Calculated properties

L12 Pd₃Sn (Pm3̄m) was studied in r²SCAN+D4, where its cell volume per atom equals 15.9 Å^3/atom. Experiment gives Pd3Sn (Pm-3m) a volume of 15.61 Å³/atom (diffraction).
Within r2SCAN, RuSe2 (Pa-3) is found to have a cell volume per atom of 17.8 Å^3/atom. As measured, it has a volume of 17.42 Å³/atom (diffraction).
eta-TiNi3 (P63/mmc) was studied in PET-OMat (a learned potential that was trained on PBE), at its own relaxed structure and not DFT's, where its cell volume per atom equals 11.7 Å^3/atom. Measurements on it find a volume of 11.67 Å³/atom (diffraction).
Cs₂HgSn₃Se₈ (P2₁2₁2₁) was studied in HSE06+D3, where its cell volume per atom equals 31.8 Å^3/atom. Experiment gives it a volume of 33.20 Å³/atom (293 K, diffraction).
Within PET-MAD (a learned potential that was trained on r²SCAN), at its own relaxed structure and not DFT's, L12 LaPd3 (Pm-3m) is found to have a cell volume per atom of 18.5 Å^3/atom. Experimentally, it has a volume of 18.85 Å³/atom (diffraction).
Within r²SCAN+D3, Ca₄PrO(BO₃)₃ (Cm) is found to have a cell volume per atom of 12.7 Å^3/atom. When it is measured, the volume is 13.05 Å³/atom (296 K, diffraction).
Within HSE06, full-Heusler Ni₂TiSn is found to have a cell volume per atom of 13.9 Å^3/atom. Measurements on it find a volume of 14.11 Å³/atom (diffraction).
Ba2YInSe5 (Cmc21) was studied in PBE, where its cell volume per atom equals 30.8 Å^3/atom. In the lab, it shows a volume of 29.37 Å³/atom (153 K, diffraction).
Yb (Fm3̄m) was studied in RPBE, where its cell volume per atom equals 38.6 Å^3/atom. Experiment gives Yb (P63/mmc) a volume of 41.63 Å³/atom (diffraction).
Within HSEsol, KBH₄ (P4₂/nmc) is found to have a cell volume per atom of 11.7 Å^3/atom. When KBH4 (P42/nmc) is measured, the volume is 12.01 Å³/atom (diffraction).
Within r²SCAN+rVV10, GdAg₂ (I4/mmm) is found to have a cell volume per atom of 21.3 Å^3/atom. Experiment gives it a volume of 21.84 Å³/atom (diffraction).
Within RPBE, TiBr₂ (P3̄m1) (remark: it relaxed far from the starting structure) is found to have a cell volume per atom of 34.0 Å^3/atom.
YB₆ (Pm3̄m) was studied in rev-vdW-DF2, where its cell volume per atom equals 9.8 Å^3/atom.
Within PBE, orthorhombic MoO₃ (remark: it relaxed far from the starting structure) is found to have a cell volume per atom of 15.2 Å^3/atom. In experiments on MoO3 (Pnma), the volume is 12.69 Å³/atom (diffraction).
CsTi3Bi5 (P6/mmm) was studied in HSEsol, where its cell volume per atom equals 30.0 Å^3/atom.
Within B3LYP, FeB-type LaSi (Pnma) is found to have a cell volume per atom of 26.7 Å^3/atom. In experiments on LaSi (Pnma), the volume is 25.16 Å³/atom (diffraction).